Crystal; Space group; System; Functional; Remark; Result; measured
ordered In0.5Ga0.5As; Cm; +1.2% [100] uniaxial strain; PBE; -; "maximum distance from As to its first-shell neighbors 2.704 angstrom; average transverse strain -0.293 %"; -
ordered SnS1.25Se0.75; P3m1; biaxial ε_∥ = +1%, (0001) plane; LDA; -; average volume per atom 23.0 Å^3/atom; -
Hf2CTa; Imm2; -; WC; -; average volume per atom 16.2 Å^3/atom; -
W2ReS6O3; Cmmm; -; PET-OMat-S (machine-learned potential); without LO-TO splitting; highest optical phonon frequency at Γ 629 1/cm; -
RuCoB2; P2_1/m; -; PBEsol; -; "density ρ 8.754 g/cm3; mean nearest-neighbour (NN) spacing 2.016 angstrom; unit cell dimension a 4.014 angstrom; length of lattice vector b 3.145 angstrom; lattice parameter c 5.465 angstrom; ∠(a, c) of the conventional cell 92.78 degrees"; -
ordered Si0.5Sn0.5; F-43m; -; PBE; -; "Hill-averaged Poisson ratio 0.227; Vickers hardness (empirical model) 5.649 GPa; polycrystalline longitudinal sound velocity 4.922 km/s; transverse wave speed c_T in a polycrystalline solid 2.925 km/s; elastic Debye temperature θ_D 318.0 K"; -
rhombohedral Bi; R-3m; -; PW91; -; average volume per atom 37.1 Å^3/atom; volume = 35.38 Å³/atom (diffraction)
HfZr2TiO8; P2; P2 configuration, 75% heteroatomic pairs; r²SCAN; -; average volume per atom 13.5 Å^3/atom; -
zincblende aluminum antimonide; -; -; RPBE; -; calculated minimum direct band gap 1.275 eV; smallest direct gap = 2.22 eV (300 K)
Pb2HfTiO6; I4mm; at 7.5 GPa; r2SCAN+SOC; -; reciprocal of the direction-averaged inverse hole effective mass 0.492 m0; -
HfNbC2; P4/mmm; in the TaNbC2 lattice; PBE; -; "elastic stiffness constant C13 131.9 GPa; elastic stiffness constant C33 765.1 GPa; elastic stiffness constant C44 190.0 GPa; isotropically averaged Drude plasma energy 6.246 eV; intraband plasma frequency ω_p (E ∥ ab) 6.035 eV; ħω_p,c 6.647 eV"; -
Sn2Si3CGe4; R3m; at a pressure of 2 GPa; PBEsol; -; (V − V_0)/V_0 -2.407 %; -